First-principles data

1. cubic perovskite CoO3Sr in Pm-3m, -2.4% biaxial strain in the (001) plane: GGA-PBE magnetic moment 0.51 μB/atom [experiment: CoO3Sr (Pm-3m): net moment 0.5 μB/atom (on a bulk sample)]
2. CoF7HfTl in Cmcm: r2SCAN meta-GGA magnetic moment 0.30 μB/atom
3. Fe3Te3Tl in P6_3/m, -1% uniaxial strain along [0001]: HSE06 hybrid DFT magnetic moment 1.11 μB/atom
4. CoFe in Amm2, +2.4% biaxial strain in the (100) plane: GGA-PBEsol magnetic moment 2.16 μB/atom [experiment: unstrained CoFe (Pm-3m): saturation moment per atom 2.42 μB (ordered alloy)]
5. rutile MoO2 in P42/mnm: LDA (VWN) magnetic moment 0.00 μB/atom
6. orthorhombic MnP in Pnma, +3% uniaxial strain along [010], other dimensions held: GGA-PBE magnetic moment 0.73 μB/atom [experiment: unstrained MnP (Pnma): saturation moment per atom 0.645 μB (0 K)]
7. ErAl2 in Fd-3m: r2SCAN meta-GGA magnetic moment 1.05 μB/atom [experiment: net moment 2.57 μB/atom (in a field of 7 T along [111], at 2 K, by dc magnetometry, on a single crystal)]
8. BiFMo in P-6m2, on the lattice of MoSbF: rev-vdW-DF2 magnetic moment 0.35 μB/atom